According to PBE+D3(BJ), trigonal MoSSe (P-3m1) (remark: without LO-TO splitting) has an ω_max(Γ) of 441 cm⁻¹. Experimentally, MoSSe (Janus 2H-type monolayer, P3m1) has a highest zone-centre phonon of 441 cm⁻¹ (monolayer, 298 K, Raman).
According to DFT (PBE), monoclinic InN₄Sc₂Y (P2/m) has a hole eff. mass (directional harmonic avg.) of 0.405 m₀, a shear modulus (VRH average) of 115.9 GPa, a polycrystalline Young's modulus (Hill) of 285.0 GPa, a Voigt-Reuss-Hill Poisson ratio ν_VRH of 0.229 and a polycrystalline longitudinal elastic wave velocity vl of 7.605 km/s.
At the DFT-LDA level, trigonal C₃GeSi₃Sn (P3m1) (P = 12 GPa) shows a volume of 12.8 Å³/atom.
At the Stillinger-Weber (force field) level, wurtzite cadmium selenide shows a volume of 27.7 Å³/atom. When CdSe (P63mc) is measured, the volume is 28.05 Å³/atom (diffraction).
According to PBEsol+U, cubic LaTh (Pm-3m) has a volume of 31.9 Å³/atom.
At the rSCAN level, a 2D form of S₈Sn₃Zr (+2.4% equibiaxial in-plane strain) shows a VBM depth below vacuum of 7.17 eV.
At the DFT-LDA level, cubic MnRh (Pm-3m) shows a magnetic moment of 1.98 Bohr magnetons per atom.
According to DFT (PBEsol), a 2D form of S₄TaW (+3% equibiaxial in-plane strain) has a density of states within about 0.2 eV of the Fermi energy of 0.379 states/eV per atom.
According to DFT (PBEsol), Cs2LiVS4 (Fddd) (+2.4% uniaxial strain along [010]) has a volume of 30.1 Å³/atom. In the lab, unstrained Cs2LiVS4 (Fddd) shows a volume of 29.98 Å³/atom (diffraction).
At the DFT (PBE) level, Nb2W5 (C2/m) (remark: doubtful: it includes the strain energy of another functional's geometry) shows an E_form of -0.02 eV per atom.
According to DFT (PBE), tetragonal CaO₆PbSnTi (I-4) has a mass per unit volume of 6.651 g/cc, a mean nearest-neighbour distance of 2.104 Å, a cell parameter a of 5.599 Å, a unit cell dimension c of 8.120 Å and an average Pb-site bond length (12 nearest neighbors) of 2.842 Å.
At the DFT-LDA level, tetragonal Ca₂Cl₇K₃ (I4/mmm) shows a hole eff. mass (directional harmonic avg.) of 2.012 m₀.
According to GLLB-SC, rhombohedral HgMgSe₂ (R3m) (P = 4.5 GPa) has a hole eff. mass (directional harmonic avg.) of 0.247 m₀.
According to DFT (PBEsol), tetragonal Co₃FeNi₃Pd (P-4m2) (-2.4% uniaxial deformation along [001]) has a cell parameter a of 3.577 Å, a unit cell dimension c of 6.873 Å, a mass per unit volume of 9.725 g/cc, a mean nearest-neighbour distance of 2.452 Å, a shortest bond length from Co to its first coordination sphere of 2.423 Å and a maximum first-shell bond length around cobalt of 2.539 Å.
According to DFT (PBE), orthorhombic Ga₁₃Nb₅ (Cmmm) (-1% uniaxial deformation along [001]) has a maximum first-shell bond length around gallium of 3.210 Å and an average strain perpendicular to the loading direction of 0.345 %.
According to optB88-vdW, Zr2SSe3 (P-3m1) (P-3m1 order with 25% unlike pairs) (remark: doubtful: the gap is so narrow that the bands may be inverted) has a hole eff. mass (directional harmonic avg.) of 0.261 m₀.
At the PBE+D3(BJ) level, orthorhombic BrHgPSr (Pmm2) (-2% uniaxial deformation along [010]) (remark: doubtful) shows a mean clamped-ion dielectric constant of 8.078 and a long-wavelength index of refraction (isotropic average) of 2.842.
According to PBE+U, monoclinic AlBaCrO₄ (C2) has a volume of 15.8 Å³/atom.
According to PBE+D3(BJ), 1T-hafnium diselenide (P-3m1) (under biaxial strain of -2% in the (0001) plane) has an out-of-plane strain normal to (0001) of 0.722 %.
According to DFT (PBEsol), Bi4TeSe3 (R-3m) has a density of states within about 0.2 eV of the Fermi energy of 0.534 states/eV per atom.
At the DFT (PBEsol) level, orthorhombic barium indate (Ima2) (-2% uniaxial deformation along [100]) shows a volume of 16.7 Å³/atom. Experiment gives unstrained Ba2In2O5 (Ima2) a volume of 16.97 Å³/atom (diffraction).
According to WC, Pb3ZrTi2O9 (Cm) (+0.5% biaxial strain in the (001) plane) has a hole eff. mass (directional harmonic avg.) of 0.537 m₀.
According to rev-vdW-DF2, rhombohedral Bi₂Ge₂Te₅ (R3m) (under biaxial strain of +0.5% in the (0001) plane) has a cell parameter a of 4.309 Å, a unit cell dimension c of 53.73 Å, a mass per unit volume of 6.926 g/cc, a mean nearest-neighbour distance of 2.994 Å, a shortest bond length from Te to its first coordination sphere of 2.854 Å and a maximum first-shell bond length around tellurium of 3.292 Å. Experiment gives unstrained Bi2Ge2Te5 (trigonal, P-3m1) a density of 7.28 g/cm³ (87 K, from X-ray cell).
At the rSCAN level, rhombohedral Cl₃Cs₂I₃Zr (R3m) (remark: doubtful: it includes the strain energy of another functional's geometry) shows an E_form of -1.92 eV per atom.